DFT results

Compound & Symmetry & Theory & Remark & Theoretical E_gap [eV] & expt. \\
\hline
SrIr4In2Ge4 & I-42m & HSE06 & - & 0.45 & band gap 0.25 eV (optical) \\
Cs3TmSc2Te6 & #12 & HSE06 & 4f levels left out & 1.65 & - \\
MgGaAl4 & #65 & r²SCAN & - & 0.00 & - \\
ZrVSb & I4/mmm & r²SCAN & - & 0.00 & - \\
Na2LiIrCl6 & R3 & HSE06 & - & 3.87 & - \\
TaPd12Sn3 & #123 & r²SCAN & - & 0.00 & - \\
La2Co2Ga & #127 & r²SCAN & - & 0.00 & - \\
nickelblödite (Na2Ni(SO4)2·4H2O) & - & HSE06 & - & 6.09 & - \\